{"compound": "W", "method": "EAM (force field)", "shear modulus (Hill average) [GPa]": 158.5, "Young's modulus (Hill average) [GPa]": 406.0, "elastic constant C11 [GPa]": 514.8, "elastic constant C12 [GPa]": 204.8, "elastic constant C44 [GPa]": 160.9, "Poisson's ratio (Hill average)": 0.280, "observed": "shear modulus 160.6 GPa (293 K), Young's modulus 411 GPa (fiber), C11 521 GPa (single crystal), C12 198 GPa (bcc), C44 160.7 GPa (single crystal, 298 K), Poisson's ratio 0.28 (polycrystal, 295 K)"}
{"compound": "ordered ZnGe0.5Si0.5N2", "space_group": "P21", "system": "sheared by +2.25% between the [001] and [010] axes", "method": "r²SCAN", "energy relative to the unstrained cell [meV/atom]": 1.830, "shear stress [GPa]": 2.400}
{"compound": "CuBiH4", "space_group": "Cmmm", "system": "under an applied pressure of 4 GPa", "method": "optB88-vdW", "density of states within about 0.2 eV of the Fermi level [states/eV per atom]": 0.232}
{"compound": "MnCoB2", "space_group": "P21/m", "method": "SCAN", "density of states within about 0.2 eV of the Fermi level [states/eV per atom]": 0.505, "spin polarisation near the Fermi level [%]": -55.84, "largest spin moment on one atom [μB]": 2.178}
{"compound": "HgSn2", "space_group": "Fm-3m", "method": "GGA-PBE", "lowest optical phonon at the zone centre (negative if imaginary) [cm⁻¹]": 60.37}
{"compound": "LaYSc2O6", "space_group": "Cm", "method": "GW (G0W0@PBE)", "computed band gap [eV]": 4.87}
{"compound": "Fe2RhNi", "space_group": "P4/mmm", "method": "GGA-PBE", "largest spin moment on one atom [μB]": 3.159}
{"compound": "MgS2", "space_group": "R-3m", "system": "starting from the C2/m structure", "method": "PBE0", "computed smallest direct gap [eV]": 2.866, "energy relative to the R-3m structure [meV/atom]": 0.00}
{"compound": "Ti2NbAlC2", "space_group": "P3m1", "method": "r²SCAN", "formation energy [eV per atom]": -0.86}
{"compound": "AlNbC2", "space_group": "P-6", "method": "GGA-PBE", "density of states within about 0.4 eV of the Fermi level [states/eV per atom]": 0.467}
{"compound": "MgSiO3", "space_group": "Ibam", "method": "GGA-PBE", "density [g/cm³]": 2.322, "mean distance to the nearest neighbour [Å]": 1.697, "lattice constant a [Å]": 9.552, "lattice constant b [Å]": 10.90, "lattice constant c [Å]": 5.519, "mean distance from the Mg site to its 4 nearest neighbours [Å]": 1.952, "observed": "MgSiO3 (enstatite, Pbca): density 3.19 g/cm³ (initial density before shock)"}
{"compound": "Ge5Si9", "space_group": "R3m", "system": "+0.75% uniaxial strain along [0001]", "method": "GFN1-xTB (tight binding)", "hole mass (harmonic mean over directions) [m_e]": 0.227, "energy relative to the unstrained cell [meV/atom]": 0.510, "uniaxial stress, positive in tension [GPa]": 0.958}